Computed values

Ge₂S₅SiSn (space group #8) by HSE06@PBE -> computed band gap E_g 1.2 eV
NiPd (space group #187) by LDA (VWN) -> computed band gap E_g 0.0 eV
antimony triselenide (Sb₂Se₃) (space group #58) by PBE+D3(BJ) -> computed band gap E_g 0.3 eV; vs measured: Sb2Se3 (orthorhombic, Pnma): band gap = 1.2 eV
MoN₂W (space group #194), +0.75% uniaxial deformation along [0001] by PBEsol -> computed band gap E_g 0.0 eV
Hf₂O₈SnTi (space group #71), +1.5% uniaxial deformation along [010] by B3LYP -> computed band gap E_g 3.8 eV
Pb2SSe (space group R-3m), at 1.5 GPa by LAK -> computed band gap E_g 1.1 eV; vs measured: PbS0.5Se0.5 (alloy, Fm-3m) at ambient pressure: band gap = 0.33 eV (300 K)
AlGa₃N₄ (space group #156), 10 GPa by GW (G0W0 from PBE) -> computed band gap E_g 4.0 eV; vs measured: Al0.25Ga0.75N (alloy): optical gap = 4.2 eV (film, nanostructure, 10 K, approximate absorption edge, waveguide layer in GaN quantum dot heterostructure, photoluminescence excitation)
HfSnSe4 (space group P-3m1), at 1.5 GPa by LDA -> computed band gap E_g 0.0 eV
Li₂MgMn₃O₈ (space group #166) by HSE06 -> computed band gap E_g 3.4 eV
GaInP₂ (space group #8), +0.75% uniaxial deformation along [100] by r2SCAN+D4 -> computed band gap E_g 1.1 eV; vs measured: unstrained GaInP2 (alloy, F-43m): band gap = 1.9 eV (295 K)
orthorhombic barium iodide by HSE06@PBE -> computed band gap E_g 4.2 eV
FeNiPt₂ (space group #47), -2.4% uniaxial deformation along [001] by PBEsol -> computed band gap E_g 0.0 eV
As₅Ga₂In₃ (space group #119), under biaxial strain of -1% in the (100) plane by PBE -> computed band gap E_g 0.0 eV
Mo₂S₆W (space group #156), uniaxial [112̄0] strain of +2%, laterally clamped by PBE0@PBE -> computed band gap E_g 1.9 eV
tetragonal hafnia, under biaxial strain of +1.5% in the (110) plane by HSE06@PBE -> computed band gap E_g 6.5 eV; vs measured: unstrained HfO2 (phase not stated): band gap = 5.68 eV
KLiNb₂O₆ (space group #160), ε_biax = +1.6% in the (0001) plane, all other strains zero by HSE06@PBE -> computed band gap E_g 3.9 eV
Ge₄SSeTe₂ (space group #6) by GW (G0W0 from PBE) -> computed band gap E_g 0.7 eV
Al₂LuO₆Sc (space group #14) by r2SCAN+D3(BJ) -> computed band gap E_g 3.8 eV
HfZr2SiO8 (space group I-4), on the lattice of HfZr2TiO8 by PBE -> computed band gap E_g 4.1 eV
BaO₆Sr₂Zn₃ (space group #5) by PBEsol -> computed band gap E_g 2.3 eV
NbO₈V₂W (space group #10), uniaxial [100] strain of +1.5%, laterally clamped by PBE -> computed band gap E_g 0.0 eV
Ba₂O₆ScTa (space group #123) by HSEsol -> computed band gap E_g 2.2 eV; vs measured: Ba2O6ScTa (Fm-3m): band gap = 4.66 eV (powder, diffuse reflectance)
O₈TiZr₃ (space group #25), same cell size and shape as HfZr₃O₈ by WC -> computed band gap E_g 2.4 eV
V2O3 (space group R-3m), at 4 GPa by PBEsol -> computed band gap E_g 0.0 eV; vs measured: V2O3 (phase not stated) at ambient pressure: band gap = 0.6 eV (approximate, insulating phase below about 150 K)